DFT results

Y3ScO6 [R3] / r²SCAN / lattice constant a: 5.677 Å / lattice constant c: 14.81 Å
orthorhombic Fe2Co3Ni3 [#47], point defect Mn(Ni) (site 3 of 3), 16.7% Mn / PBE / lattice constant a: 3.563 Å / lattice constant b: 3.490 Å / lattice constant c: 7.235 Å / mean distance from the doped site to its 12 nearest neighbours: 2.542 Å / change in volume per atom: 1.323 %
orthorhombic IrNi2Au [#47] / PBE / density of states within about 0.2 eV of the Fermi level: 1.398 states/eV per atom / mean Fermi velocity: 2.200 10⁵ m/s / spin polarisation near the Fermi level: -8.06 % / largest spin moment on one atom: 0.428 μB
orthorhombic MoSiO4 [#65], point defect F(O) (next to 1 Si), 25% F / PBEsol / lattice constant a: 6.418 Å / lattice constant b: 6.986 Å / lattice constant c: 2.628 Å / mean distance from the doped site to its nearest neighbour: 2.056 Å / change in volume per atom: 5.637 %
trigonal B2CTe [#156], 2D slab, 5 layers / rev-vdW-DF2 (remark: doubtful: differences from other cells or methods may come from unequal k-meshes, smearings or other settings) / mean distance to the nearest neighbour: 1.805 Å / height between the outermost atoms: 28.17 Å / mean spacing of the layers: 6.263 Å
chalcopyrite CuAlSe2 [I-42d], (110) surface, 8.0 Å film / PBE / electron affinity: 3.89 eV
LaCo2Ge [R-3m], (11-20) surface, 6.1 Å film / SevenNet-0 (machine-learned potential) / surface energy: 1.24 J/m²
trigonal NbSSe [#164], 2D slab, 1 layer / optB88-vdW / theoretical band gap: 0.00 eV
orthorhombic Fe3Co4Ni5 [#47] / LDA (VWN) / density of states within about 0.4 eV of the Fermi level: 0.973 states/eV per atom / spin polarisation near the Fermi level: -47.62 % / largest spin moment on one atom: 2.704 μB
anatase titanium(IV) oxide(100), 5.7 Å film / PBEsol / mean distance to the nearest neighbour: 1.856 Å / distance between the film's outermost nuclei: 4.394 Å / shortest distance between two atoms: 1.788 Å
tetragonal Hf2PtNiGe2 [#115], point defect Au(Ni), 1 in 4 / PBE / lattice constant a: 4.297 Å / lattice constant c: 6.116 Å / mean distance from the doped site to its 8 nearest neighbours: 2.704 Å / change in volume per atom: 2.483 %
Al5P4As [R3m] / LDA / bulk modulus: 87 GPa
L21 MnCo2Sb(110), 4.2 Å film / PBEsol / surface energy: 1.67 J/m²
Pt5Cu3Al2 [C2/m], Pb substituting for Pt (next to 6 Cu and 6 Pt), 1 in 15 / PBEsol / lattice constant a: 4.859 Å / lattice constant b: 14.04 Å / lattice constant c: 4.449 Å / mean distance from the doped site to its 12 nearest neighbours: 2.780 Å / change in volume per atom: 2.221 %
monoclinic SnSSe [#5], point defect As(Se) (site 2 of 2), 1 in 8 / PW91 / theoretical gap between filled and empty levels: 0.000 eV
tetragonal IrRh2Sn [#139] / PET-MAD-S 1.6 (machine-learned potential) / volume: 15.1 Å³ per atom
CdSn3O4 [Amm2], sheet, 1 layer / PBE+D3(BJ) / formation energy: -1.08 eV per atom
trigonal SiC (carborundum) [#156], (11-20)-oriented surface, 4.6 Å film / non-SCC DFTB (tight binding) / surface energy: 2.58 J/m² [expt.: SiC (phase not stated): mean surface energy = 2.8 J/m² (ceramic)]
tetragonal KLaRuO4 [#107], point defect N(O) (next to 1 Ru), under +3% of biaxial strain in the (001) plane, 12.5% N / PBEsol / lattice constant a: 3.970 Å / lattice constant c: 12.28 Å / mean distance from the doped site to its nearest neighbour: 1.841 Å / change in volume per atom: 0.010 %
monoclinic HfVO4(010) [#7], 14.8 Å film / PBE / net magnetic moment: 0.17 μB per atom
D03 trimanganese silicide / PBEsol (remark: doubtful) / volume: 10.9 Å³ per atom [expt.: volume = 11.71 Å³/atom (diffraction)]
trigonal GaAl3N4 [#156], point defect V(Al)^{×} (site 2 of 3), 32-atom cell / r²SCAN / net spin moment of the cell: 3 μB / largest spin moment on one atom: 0.527 μB
zinc-blende ZnO / r²SCAN / volume: 11.9 Å³ per atom [expt.: ZnO (P63mc): volume = 11.80 Å³/atom (diffraction)]
beta-Mg2P2O7 [C2/m], Ge substituting for P, 25% Ge / revPBE+D3 / net spin moment of the cell: 1 μB / largest spin moment on one atom: 0.131 μB
trigonal AgCrTe2(11-20) [#164], 8.3 Å film / AM05 / net magnetic moment: 0.75 μB per atom
Zn4S3Se [Cm], (010) surface, 7.7 Å film / PBE0@PBE / theoretical smallest direct gap: 4.438 eV
CaPbMo2O8 [I-4], neutral H interstitial, 24-atom cell / r²SCAN / largest shift of a host atom: 0.540 Å
Hf2SnS6 [P-3m1], neutral Sn-on-S antisite (site 3 of 3), 36-atom cell, from the pure elements / LDA (remark: doubtful: it includes the strain energy of another functional's geometry) / formation energy: 3.81 eV
trigonal Al2GaB3N3P3 [#157] / PBE / bulk modulus: 161 GPa
orthorhombic Hf2CSi [#44] / r²SCAN / volume: 14.5 Å³ per atom
orthorhombic Mg2CdZnO4(010) [#38], 4.0 Å film / PBE+D3 (remark: doubtful: it includes the strain energy of another functional's geometry) / surface energy: 3.06 J/m²
rhombohedral Al5P3As2 [#160] / PBE0@PBE / theoretical widest gap near the Fermi level: 2.609 eV / theoretical gap between filled and empty levels: 2.609 eV